Computed values

When BaTi2O5 (space group C2) is calculated with PBEsol+U, the theoretical minimum direct band gap is 2.900 eV. When K2ClF (space group P4/mmm) is calculated with LDA, the theoretical minimum direct band gap is 5.260 eV. We ran PBE0 on Pb2TiSnO6 (space group Fm-3m, cubic) and found that its theoretical minimum direct band gap is 4.890 eV. We ran PBE+rVV10L on Sr2ZrHfO6 (space group Fm-3m, cubic) and found that its theoretical minimum direct band gap is 3.520 eV. Experimentally, unstrained Na2In2GeS6 (Cc) has a band gap of 3.17 eV (powder, 298 K, UV-vis diffuse reflectance). We ran HSE06@PBE on Na2In2GeS6 (space group Cc, monoclinic) (+1.6% [001] uniaxial strain, lateral dimensions fixed) and found that its theoretical minimum direct band gap is 3.372 eV. When In5AlAs6 (space group P-4m2, tetragonal) (6 GPa) is calculated with r2SCAN, the theoretical minimum direct band gap is 0.884 eV. We ran PBE on zinc metagermanate (space group C2/c, monoclinic) (+3.6% [001] uniaxial strain, lateral dimensions fixed) and found that its theoretical minimum direct band gap is 2.199 eV. Experimentally, TaO2F (perovskite-type with empty A site, Pm-3m) has a band gap of 4.1 eV (powder, diffuse reflectance). When tantalum dioxyfluoride (space group P4/mmm, tetragonal) is calculated with HSE06@PBE, the theoretical minimum direct band gap is 4.340 eV. We ran HSE06@PBE on MgCd2S2Se (space group P3m1, trigonal) ((11-20) biaxial strain, ε = -2.4%) and found that its theoretical minimum direct band gap is 1.970 eV. When HfTi2O6 (space group C222, orthorhombic) is calculated with PBE0, the theoretical minimum direct band gap is 6.174 eV. When Cd5ZnS6 (space group R3, rhombohedral) is calculated with PBE, the theoretical minimum direct band gap is 1.294 eV. When Al5PAs4 (space group R3m, rhombohedral) is calculated with mBJ, the theoretical minimum direct band gap is 2.811 eV. When Sr2TiN2Br2 (space group I4/mmm, tetragonal) (10 GPa) is calculated with PBE, the theoretical minimum direct band gap is 0.415 eV. In the lab, Ga0.5In0.5As (alloy, F-43m) shows a band gap of 0.81 eV. We ran PBEsol0 on InGaAs2 (space group Pmn21, orthorhombic) and found that its theoretical minimum direct band gap is 1.205 eV. We ran HSE06@PBE on Ga2AlP3 (space group Cmc21, orthorhombic) (ordered Cmc21 structure with 56% unlike-atom pairs) and found that its theoretical minimum direct band gap is 2.344 eV. When HfZr3O8 (space group P-4m2) (+2.25% biaxial strain in the (100) plane, other dimensions held) is calculated with GW (G0W0@PBEsol), the theoretical minimum direct band gap is 5.709 eV. In experiments on LiTaO3 (R3c), the smallest direct gap is 4.9 eV (298 K). When ilmenite-type lithium tantalate is calculated with HSE06@PBE, the theoretical minimum direct band gap is 6.277 eV. In the lab, GaAl3O6 (alloy, R-3c) shows a band gap of 7.88 eV (film, XPS energy-loss onset). When GaAl3O6 (space group R3) is calculated with PBE0@PBE, the theoretical minimum direct band gap is 7.086 eV. When ScHF2 (space group P4/mmm, tetragonal) is calculated with HSEsol, the theoretical minimum direct band gap is 4.699 eV. When Li2TaNbO6 (space group R3, rhombohedral) ((0001) biaxial strain, ε = -1.6%) is calculated with PBEsol0, the theoretical minimum direct band gap is 5.784 eV. We ran PBE0 on Ag3AsSe3 (space group R3c, rhombohedral) (+2.25% (0001) biaxial strain, out-of-plane dimension fixed) and found that its theoretical minimum direct band gap is 2.384 eV. We ran revPBE on MgZnGe2O6 (space group R3, rhombohedral) and found that its theoretical minimum direct band gap is 2.956 eV. Measurements on Si3N4 (cubic spinel, Fd-3m) at ambient pressure find a band gap of 4.8 eV (powder, soft X-ray absorption and emission spectroscopy). When willemite-II silicon nitride (6 GPa) is calculated with PBE0@PBE, the theoretical minimum direct band gap is 6.512 eV. Experimentally, BiCu3S3 (P212121) has a smallest direct gap of 1.18 eV (film, 80 K, optical absorption onset). When BiCu3S3 (space group R-3) (+0.8% biaxial strain in the (0001) plane) is calculated with PBE, the theoretical minimum direct band gap is 0.534 eV.